As measured, Bi2TeSe2 (alloy, R-3m) has a band gap of 0.25 eV (ARPES at 10-80 K). We ran HSE06+D3(BJ) on Bi2TeSe2 (C2/m) and found that its theoretical band gap is 0.77 eV.
We ran AM05 on GeNiPt (P4/nmm, No. 129) and found that its theoretical band gap is 0.00 eV.
When ordered Ga0.625Al0.375Te0.125Se0.875 (P3m1, No. 156) (biaxially strained by -0.75% in the (0001) plane) is calculated with rVV10 (remark: without LO-TO splitting), the highest zone-center phonon is 437 cm⁻¹.
When BiLiZr (P4/nmm, No. 129) (at the lattice parameters of ScZrBi) is calculated with WC, the density of states within about 0.2 eV of the Fermi level is 1.038 states/eV per atom.
When In3Ga2Al2As7 (I-4m2) is calculated with DFT-HSE06, the theoretical band gap is 1.11 eV.
We ran r2SCAN+rVV10 on HgSeSnTe (P63mc, No. 186) and found that its density is 6.636 g/cm³, its mean distance to the nearest neighbour is 2.751 Å, its lattice constant a is 4.256 Å, its lattice constant c is 16.77 Å and its mean distance from the Hg site to its 3 nearest neighbours is 2.613 Å.
We ran DFT-r2SCAN on CsNaAg2Te2 (P-3m1) and found that its electron effective mass is 0.12 electron masses.
When K4O5Pd2S (Cm, No. 8) is calculated with SevenNet-l3i5 (machine-learned potential), the volume is 16.7 Å³ per atom.
We ran SevenNet-l3i5 (machine-learned potential) on Cr2Rh (Fd-3m, No. 227) (remark: without LO-TO splitting) and found that its highest zone-center phonon is 424 cm⁻¹.
We ran evGW0@r2SCAN on CaGe3S4 (Pm) and found that its theoretical smallest direct gap is 1.072 eV.
When As2CuGa3Se2 (P-4m2, No. 115) (external pressure of 1.5 GPa) is calculated with OFR2, the volume is 21.5 Å³ per atom.
We ran DFT (LDA) on CsHI2 (I4/mcm) and found that its mean electronic relative permittivity is 3.279, its long-wavelength refractive index (mean over directions) is 1.811 and its birefringence (extraordinary less ordinary index) is -0.232.
When As2GeMgO8 (C2/m, No. 12) (at the lattice parameters of MgGeP2O8) is calculated with DFT-HSE06, the theoretical band gap is 4.40 eV.
When GaMg2Zr (I4/mmm, No. 139) is calculated with PET-OMAD-S (machine-learned potential) (remark: without LO-TO splitting), the highest zone-center phonon is 301 cm⁻¹.
We ran DFT (LDA) on Cs2TaSI5 (I4mm) and found that its volume is 36.9 Å³ per atom.
We ran vdW-DF-C09 on Br2CaCl4Pb2 (Cm, No. 8) and found that its formation energy is -1.91 eV per atom.